First-principles data

As measured, SnS2 (P-3m1) has an electron affinity of 4.24 eV. Calculations on a sheet of 2H-SnS2 (P-3m1) (1 layer) with DFT (LDA) yield an EA of 5.41 eV. With DFT (PBE), we obtain for a sheet of Hf1 S3 Se1 Zr1 an EA of 5.32 eV. With DFT (PBE), we obtain for the (11$\bar{2}$0) surface plane of trigonal Al1 As1 In2 P2 (P3m1, no. 156) (film thickness 4.2 Å) an EA of 3.62 eV. Calculations on the (11$\bar{2}$0) surface plane of CuPt-type InGaAs$_{2}$ (film thickness 4.2 Å) with PBEsol+D3 yield an EA of 3.74 eV. Calculations on a (010) film of CdHgZnTe3 (about 9 Å thick ({100} on the underlying tetragonal axes), with Se for the outermost Te) with HSE06@PBE yield an EA of 4.39 eV. Calculations on the (010) surface plane of orthorhombic N1 Na1 O2 (Imm2, no. 44) (film thickness 5.4 Å) with DFT (PBEsol) yield an EA of 3.71 eV. Calculations on the (100) surface of Al3P2As (Imm2) (5.8 Å film) with DFT (LDA) yield an EA of 5.36 eV. With PBEsol+D3(BJ), we obtain for a sheet of AlOF (Pmmn) (1 layer) an EA of 2.27 eV. Calculations on a (11-20) film of Cd1 O2 Zn1 (~8 Å thick, indexed on the ordered crystal's axes, outermost Cd replaced by Mg) with DFT (PBEsol) yield an EA of 4.49 eV. Calculations on the (11-20) surface of SiGe (P-3m1) (11.9 Å film, hydrogen-capped) with HSEsol yield an EA of 3.37 eV. Experimentally, SnO2 (P42/mnm) has an electron affinity of 4.45 eV. With DFT (PBEsol), we obtain for the (001) surface of alpha-PbO2-type SnO2 (Pbcn) (7.9 Å film) an EA of 6.56 eV. Calculations on the (110) surface plane of tetragonal Hf1 O4 Zr1 (I4$_{1}$/a, no. 88) (film thickness 3.6 Å) with DFT (PBE) yield an EA of 2.50 eV. Experimentally, CaTe (Fm-3m) has an electron affinity of 3.53 eV (temperature dependence of conductivity and thermionic emission). Calculations on the (110) surface of rock-salt CaTe (Fm-3m) (11.1 Å film) with hybrid DFT (HSE06) yield an EA of 2.54 eV. Calculations on a sheet of Br2 Ge3 N2 Sn1 with SCAN (remark: doubtful) yield an EA of 4.64 eV. In experiments on BaO (Fm-3m), the electron affinity is 1.3 eV. With rev-vdW-DF2, we obtain for the (001) surface plane of NaCl-type BaO (film thickness 14.0 Å) an EA of 1.48 eV. Calculations on a sheet of In2 S1 Se1 with PBEsol+D3(BJ) (remark: doubtful) yield an EA of 4.35 eV.